Task: estimate the PBEsol+SOC result for KScSSe [R3m].
Answer: directionally averaged hole effective mass (harmonic mean) 0.406 m_0

Task: estimate the DFT (PBEsol) result for CoCu2 [I4/mmm].
Answer: total magnetic moment per atom 0.5 μB per atom

Q: What does DFT (r2SCAN) give for Y6IrO12 [R-3]?
A: The directionally averaged hole effective mass (harmonic mean) is 2.905 m_0 and the largest atomic spin magnetic moment is 1.671 μ_B.

Task: estimate the DFT-LDA result for NbMn2Te6 [C2/m].
Answer: total magnetic moment per atom 0.4 μB per atom

Task: estimate the DFT (PBEsol) result for In2Al4N3As3 [Cm].
Answer: density of states within about 0.4 eV of the Fermi energy 0.144 states/eV per atom

Task: estimate the hybrid DFT (HSE06) result for α′-Ga2S3 [Cc].
Answer: a-axis length 11.27 Å, b 6.465 Å, c-axis length 7.049 Å, mass density 3.559 g/cm³, mean nearest-neighbour distance 2.244 Å and β (conventional cell) 121.1 degrees
When it is measured, a = 11.121, b = 6.409, c = 7.012 Å (powder, synchrotron X-ray diffraction, on the paper's own axes) and the density is 3.65 g/cm³ (298 K).

Task: estimate the hybrid DFT (HSE06) result for KTlCl4 [I4_1/a].
Answer: computed energy gap 3.9 eV

Task: estimate the BEEF-vdW result for Cr2MoSe4Te2 [P3m1] (at 4.5 GPa) (remark: not the ground state; doubtful).
Answer: V/N 21 Å³ per atom

Task: estimate the DFT (r2SCAN) result for NaAu3HfTe4 [P-43m].
Answer: V/N 31 Å³ per atom

Q: What does MACE-MPA-0 (machine-learned potential) give for BaPdRhGe2 [F222] (F222 ordering)?
A: The formation energy per atom is -0.7 eV per atom.

Q: What does SevenNet-0 (machine-learned potential) give for RuNi2Si2 [I4/mmm]?
A: The minimum optical phonon frequency ω_min at the Γ point (imaginary modes negative) is -126.1 cm⁻¹.

Task: estimate the mBJ result for Pb2Lu2O5 [P4/mmm].
Answer: directionally averaged hole effective mass (harmonic mean) 0.938 m_0